Simulation summary

When SeS (selenium monosulfide) in #1 (biaxially strained by +3% in the (010) plane, cell otherwise fixed) is calculated with r2SCAN+D3(BJ) (remark: doubtful: it relaxed to a cell whose proportions differ from the given one's by over 8%), the calculated energy band gap is 1.36 eV.

When Mg2Zn3S3Te2 in R3m (+2% uniaxial strain along [1-100]) is calculated with CAM-B3LYP (remark: doubtful: the k-mesh, or the interpolation on it, may be too coarse), the calculated energy band gap is 4.80 eV.

We ran GGA-PBEsol on AgTaPt2 in Pmm2 and found that its lowest Γ-point phonon frequency excluding acoustic modes (imaginary reported as negative) is 74.52 cm⁻¹, its total EPC strength λ is 0.422 and its electron MFP at room temperature is 6.986 nm.

When Sr6SnGeNF in #216 (with the lattice vectors of Sr6SnPbNF) is calculated with HSE, the average nearest-neighbor distance is 2.780 Å and the mean bond length between the Ge site and its 12 nearest neighbours is 3.705 Å.

When KMnS2 in #119 is calculated with PBEsol+SOC (remark: not the ground state), the D(E) averaged from about 0.2 eV below to about 0.2 eV above EF is 0.397 states/eV per atom, the largest local magnetic moment (spin contribution) is 3.533 μB and the magnitude of the largest atomic orbital magnetic moment is 0.004 μB.

We ran rSCAN on InSe3 in #1 (remark: doubtful: it includes the strain energy of another functional's geometry) and found that its ΔHf is -0.37 eV/atom.

When Ga3GeCN3 in Pm is calculated with PET-OMat-S (machine-learned potential), the mean atomic volume is 11.9 Å³/atom.

We ran GGA-PBEsol on CaGe4O9 in #5 (+0.5% equibiaxial strain in (010)) and found that its static εr is 14.3.

When CsHO in Cmc21 (-3% biaxial strain in the (001) plane) is calculated with GGA-PBEsol, the static εr is 11.8.

When BaEu4La in #123 is calculated with HSEsol, the calculated energy band gap is 0.00 eV.

When hexagonal MnCoGe (+2.4% equibiaxial strain in (10-10)) is calculated with AM05, the D(E) averaged from about 0.2 eV below to about 0.2 eV above EF is 0.884 states/eV per atom, the spin polarization around the Fermi energy is -30.57 % and the largest local magnetic moment (spin contribution) is 3.072 μB. Experimentally, MnCoGe (hexagonal Ni2In-type, P63/mmc) has an ordered moment of 2.4 μB (for Mn, NMR).

We ran r²SCAN on RbLaSnBr6 in #149 (+1% equibiaxial strain in (11-20)) and found that its lowest Γ-point phonon frequency excluding acoustic modes (imaginary reported as negative) is 12.82 cm⁻¹, its orientationally averaged electronic relative permittivity εr,∞ is 3.163 and its static refractive index n(0) averaged over directions is 1.778.

When Ga3B2NAs4 in #160 is calculated with SOGGA, the mean atomic volume is 16.4 Å³/atom.

When ScO2 (scandium dioxide) in #2 (uniaxial strain ∥ [001]: +1%) is calculated with r²SCAN, the unit cell dimension a is 3.472 Å, the b-axis length is 5.232 Å, the c-axis length is 6.136 Å, the ρ is 3.879 g/cm^3, the average nearest-neighbor distance is 1.907 Å and the minimum first-shell distance around Sc is 2.037 Å.

When SrCaS2 in #166 (biaxially strained by +3% in the (10-10) plane, cell otherwise fixed) is calculated with SCAN+rVV10, the E_strained − E_unstrained is 19.23 meV/atom and the ⟨σ∥⟩ (tension positive) is 3.798 GPa.

When Y3PdAg2 in #164 (with the lattice vectors of Y3PdZn2) is calculated with WC, the D(E) averaged from about 0.2 eV below to about 0.2 eV above EF is 0.673 states/eV per atom.